Computed values

Calculations on a nanosheet of HfSTe (under an in-plane biaxial strain of +1.2%) with PBE (remark: doubtful) yield an electron affinity of 4.58 eV. With WC, we obtain for Au [Fm-3m] a density of states N(E) averaged over approximately E_F ± 0.2 eV of 0.278 states/eV per atom and a Fermi-surface average of v_F of 13.49 10⁵ m/s. Calculations on Ta3NbC4 [Pmm2] (+0.5% uniaxial strain along [001]) with r2SCAN yield a density of states N(E) averaged over approximately E_F ± 0.2 eV of 0.808 states/eV per atom. Calculations on MnS [P6_3/mmc, hexagonal] with SevenNet-l3i5 (machine-learned potential) yield a V/N of 16.8 Å³ per atom. As measured, MnS (F-43m) has a volume of 21.95 Å³/atom (diffraction). With PBEsol, we obtain for CaSnO3 [R-3] (+0.5% uniaxial strain along [0001]) a calculated E_gap of 3.04 eV. Measurements on unstrained CaSnO3 (R-3) find a band gap of 4.4 eV (powder, optical absorption). Calculations on Hf3W3Ga2 [R32, rhombohedral] (under biaxial strain of +1% in the (0001) plane) with LAK yield a density of states N(E) averaged over approximately E_F ± 0.2 eV of 0.855 states/eV per atom. Calculations on Hf3TaC4 [P4/mmm] with PBEsol yield a density of states N(E) averaged over approximately E_F ± 0.2 eV of 0.185 states/eV per atom, a Hill shear modulus of 210.1 GPa, an E_VRH of 501.1 GPa, a C11 of 540.4 GPa, a C12 of 165.3 GPa and a C13 of 107.0 GPa. Calculations on SnSi5C6 [R3, rhombohedral] (under biaxial strain of +1.6% in the (0001) plane) with GFN1-xTB (tight binding) yield a m_e* of 0.63 mₑ. Calculations on a nanosheet of Ca2CuO2Br2 with PET-OMAD-S (machine-learned potential) (remark: without LO-TO splitting) yield a highest phonon wavenumber at q = 0 (without LO–TO splitting) of 622 cm-1. With LDA, we obtain for Ge2SiC [P-6m2] (at 6 GPa) (remark: doubtful: it relaxed to a cell whose proportions differ from the given one's by over 8%) a V/N of 15.5 Å³ per atom. Calculations on MgZn5O6 [Cm] with MACE-MPA-0 (machine-learned potential) yield a bulk modulus B of 129 GPa. Calculations on ZrPt6Si6 [P6/mmm, hexagonal] (under 10 GPa) with PBEsol yield a lattice constant a of 5.351 Å, a cell length c of 7.661 Å, a crystallographic density D_x of 12.50 g cm⁻³, a mean nearest-neighbour (NN) spacing of 2.458 Å and a mean distance between the zirconium site and the 2 closest atoms of 2.645 Å. Calculations on Nb2CN [R-3m] (+0.5% biaxial strain in the (10-10) plane) with LDA yield a calculated E_gap of 0.00 eV. Calculations on CrN [I4/mmm] (-1% uniaxial strain along [001]) with r2SCAN+rVV10 (remark: doubtful) yield a density of states N(E) averaged over approximately E_F ± 0.4 eV of 0.138 states/eV per atom. With MACE-MPA-0 (machine-learned potential), we obtain for KSbO2 [R-3m] a ΔH_f of -1.35 eV atom⁻¹. Calculations on Zr3MoN4 [Cmmm, orthorhombic] (-0.75% strain applied along the [010] axis) with PBEsol yield a lattice constant a of 6.303 Å, a length of lattice vector b of 8.906 Å, a cell length c of 3.197 Å, a crystallographic density D_x of 7.877 g cm⁻³, a mean nearest-neighbour (NN) spacing of 2.222 Å and a minimum distance from N to its nearest neighbors of 2.210 Å. Calculations on MgZn5Te6 [R3] with SevenNet-0 (machine-learned potential) yield a softest optical mode frequency at q = 0 (negative if unstable) of 42.91 cm-1. With MACE-MPA-0 (machine-learned potential), we obtain for InScZnO4 [R3m] a Hill shear modulus of 50.08 GPa, an E_VRH of 133.7 GPa, a C11 of 218.7 GPa, a C12 of 130.9 GPa, a C13 of 79.53 GPa and a C33 of 204.6 GPa. Calculations on Al2BAs3 [P3m1, trigonal] (keeping the Ga2BAs3 lattice) with PBE yield a bulk modulus B of 76 GPa. With PET-OMat-S (machine-learned potential), we obtain for Ti3VO8 [P-4m2] (+1.6% uniaxial strain along [001]) a V/N of 11.8 Å³ per atom. With PBE, we obtain for LaTiGe3 [P6_3/mmc, hexagonal] a density of states N(E) averaged over approximately E_F ± 0.2 eV of 0.266 states/eV per atom. With HSE06@PBE, we obtain for Cd2SeSO6 [Pm, monoclinic] a calculated E_g^dir of 4.679 eV. Calculations on MoTaSTe3 [P3m1, trigonal] with LDA (VWN) yield a density of states N(E) averaged over approximately E_F ± 0.2 eV of 0.601 states/eV per atom. With SCAN, we obtain for CGeSi14 [P-42m, tetragonal] (remark: doubtful: it includes the strain energy of another functional's geometry) a ΔH_f of 0.08 eV atom⁻¹. With PBEsol, we obtain for Pb3Ge2Se5 [R-3m, rhombohedral] a ΔH_f of -0.40 eV atom⁻¹. With BLYP, we obtain for Zr6NbN7 [R-3m] (-1.5% biaxial strain in the (0001) plane, other dimensions held) a density of states N(E) averaged over approximately E_F ± 0.4 eV of 0.330 states/eV per atom. Calculations on NaLiNbO2 [P3m1] (at 7.5 GPa) with PBE yield a density of states N(E) averaged over approximately E_F ± 0.2 eV of 0.332 states/eV per atom. With PET-MAD-S 1.6 (machine-learned potential), we obtain for BaZnGeSb2 [P-6m2, hexagonal] a V/N of 33.0 Å³ per atom. Calculations on Ni2Ge [P6_3/mmc, hexagonal] (under 20 GPa) with rVV10 yield a density of states N(E) averaged over approximately E_F ± 0.2 eV of 0.546 states/eV per atom. Calculations on CdMg2ZnS3Se [Cm] (+1.2% biaxial strain in the (001) plane) with PBEsol+D3(BJ) yield a V/N of 22.5 Å³ per atom. Calculations on RuNi [R-3m] (+3% biaxial strain in the (0001) plane) with LAK yield a calculated E_gap of 0.00 eV. With MACE-MPA-0 (machine-learned potential), we obtain for SrPbTiSnO6 [Pmmm, orthorhombic] a softest optical mode frequency at q = 0 (negative if unstable) of -227.1 cm-1.